Computed values

BeInAlSe4 (I-4)
functional: TASK
calculated largest energy gap near the Fermi level: 2.800 eV
calculated energy gap between occupied and unoccupied states: 2.800 eV

orthorhombic SiSe2, palladium incorporated on the silicon sublattice (Pd_Si), 1 out of 16
functional: r2SCAN+D3(BJ)
calculated largest energy gap near the Fermi level: 0.961 eV
calculated energy gap between occupied and unoccupied states: 0.677 eV
measured: undoped SiSe2 (phase not stated): band gap 2.4 eV

CdHgMgTe3 (P3m1), aluminum incorporated on the mercury sublattice (Al_Hg) (site 2 of 2), 1 out of 6
functional: PBE0
remark: doubtful
calculated largest energy gap near the Fermi level: 0.542 eV
net spin magnetisation per cell: 0.000 Bohr magnetons
max. atomic spin moment m_s: 0.000 Bohr magnetons

WO3 (Pbcm), S substituting for O (site 1 of 3), 1 in 24
functional: HLE16
calculated largest energy gap near the Fermi level: 0.773 eV
calculated energy gap between occupied and unoccupied states: 0.773 eV
measured: WO3 (P21/c): band gap 2.8 eV (n-type)

ZnBa2O3 (C2/c), rubidium incorporated on the barium sublattice (Rb_Ba) (site 1 of 2), 1 out of 8
functional: optB88-vdW
calculated largest energy gap near the Fermi level: 3.032 eV
calculated energy gap between occupied and unoccupied states: 0.000 eV

Sn2Ge3SiN8 (Imm2), carbon incorporated on the germanium sublattice (C_Ge) (4-fold site), 1 out of 6
functional: HSE12s
calculated largest energy gap near the Fermi level: 1.329 eV
calculated energy gap between occupied and unoccupied states: 1.329 eV

Hg5Cd2Te7 (I-4m2)
functional: HSE06 hybrid DFT
calculated largest energy gap near the Fermi level: 0.269 eV
calculated energy gap between occupied and unoccupied states: 0.269 eV

Al5GaP5As (Pm), tin incorporated on the phosphorus sublattice (Sn_P) (site 3 of 5), 1 out of 10
functional: HSE06 hybrid DFT
calculated largest energy gap near the Fermi level: 0.459 eV
calculated energy gap between occupied and unoccupied states: 0.000 eV

UNiO4 (Imma)
functional: HSE06 hybrid DFT
calculated largest energy gap near the Fermi level: 2.911 eV
calculated energy gap between occupied and unoccupied states: 2.911 eV
max. atomic spin moment m_s: 1.707 Bohr magnetons

AuScBaS3 (Cmcm), silver incorporated on the gold sublattice (Ag_Au), 1 out of 6
functional: r2SCAN+D3(BJ)+SOC
calculated largest energy gap near the Fermi level: 1.509 eV
calculated energy gap between occupied and unoccupied states: 1.509 eV

scheelite-type WBaO4 (I4_1/a), magnesium incorporated on the tungsten sublattice (Mg_W), 12.5% Mg-doped
functional: TASK
calculated largest energy gap near the Fermi level: 3.108 eV
calculated energy gap between occupied and unoccupied states: 1.678 eV

YAlGe2O7 (C2), neutral O interstitial, 33-atom cell
functional: r2SCANh
calculated largest energy gap near the Fermi level: 4.532 eV
calculated energy gap between occupied and unoccupied states: 4.532 eV

ZnTl2SiTe4 (I-42m), neutral vacancy on the zinc sublattice (V_Zn), cell size N_atoms = 32
functional: DFT (PBEsol)
calculated largest energy gap near the Fermi level: 0.281 eV
calculated energy gap between occupied and unoccupied states: 0.000 eV

chalcopyrite GaCuTe2, vanadium incorporated on the gallium sublattice, 1 out of 10
functional: r2SCAN meta-GGA
calculated largest energy gap near the Fermi level: 0.620 eV
calculated energy gap between occupied and unoccupied states: 0.620 eV
measured: undoped GaCuTe2 (I-42d): band gap 1.2 eV

AlSc2YO6 (R3)
functional: MGGAC
calculated largest energy gap near the Fermi level: 5.301 eV
calculated energy gap between occupied and unoccupied states: 5.301 eV

chalcopyrite MgGeP2, zirconium incorporated on the magnesium sublattice (Zr_Mg), 1 out of 10
functional: HISS
calculated largest energy gap near the Fermi level: 1.110 eV
calculated energy gap between occupied and unoccupied states: 0.721 eV
net spin magnetisation per cell: 2 Bohr magnetons
max. atomic spin moment m_s: 0.848 Bohr magnetons
measured: undoped MgGeP2 (sphalerite, F-43m): band gap 2.0 eV

Zn2HgCdTe4 (P-4m2)
functional: SOGGA11
calculated largest energy gap near the Fermi level: 1.423 eV
calculated energy gap between occupied and unoccupied states: 1.423 eV

chalcopyrite MgSiP2
functional: r2SCANh
calculated largest energy gap near the Fermi level: 2.096 eV
calculated energy gap between occupied and unoccupied states: 2.096 eV
measured: band gap 2.03 eV (chalcopyrite, 298 K, pseudodirect, E perpendicular to c, photoconductivity)

W3MoS2Se6 (Cm), Ta substituting for W (next to 6 Se), 1 in 6
functional: r2SCAN+D3(BJ)
calculated largest energy gap near the Fermi level: 0.774 eV
calculated energy gap between occupied and unoccupied states: 0.000 eV

In2Sc3Y3N8 (P2/m), neutral vacancy on the nitrogen sublattice (V_N) (next to 1 In, 2 Sc and 3 Y), cell size N_atoms = 32
functional: HSE06 hybrid DFT
calculated largest energy gap near the Fermi level: 1.065 eV
calculated energy gap between occupied and unoccupied states: 0.000 eV

MoTlOCl4, P substituting for O in a sheet, 1 in 4
functional: HSE03
calculated largest energy gap near the Fermi level: 1.835 eV
calculated energy gap between occupied and unoccupied states: 1.835 eV
net spin magnetisation per cell: 3 Bohr magnetons
max. atomic spin moment m_s: 0.470 Bohr magnetons

NiPdBaO4 (Imma), strontium incorporated on the barium sublattice (Sr_Ba), 1 out of 4
functional: HSE06 hybrid DFT
calculated largest energy gap near the Fermi level: 2.069 eV
calculated energy gap between occupied and unoccupied states: 2.069 eV
net spin magnetisation per cell: 8 Bohr magnetons
max. atomic spin moment m_s: 1.737 Bohr magnetons

ZrS2Br2, neutral Zr vacancy in a sheet, 30-atom cell
functional: HISS
calculated largest energy gap near the Fermi level: 2.551 eV
calculated energy gap between occupied and unoccupied states: 0.230 eV

Mo4SSe4Te3 (Cm)
functional: HSE06 hybrid DFT
calculated largest energy gap near the Fermi level: 0.796 eV
calculated energy gap between occupied and unoccupied states: 0.796 eV